DFT results

formula & theory & cell volume per atom [Å^3/atom] & experiment \\
\hline
cubic perovskite bismuth iron oxide & PBEsol & 11.0 & BiFeO3 (R3c): volume = 12.47 Å³/atom (295 K, diffraction) \\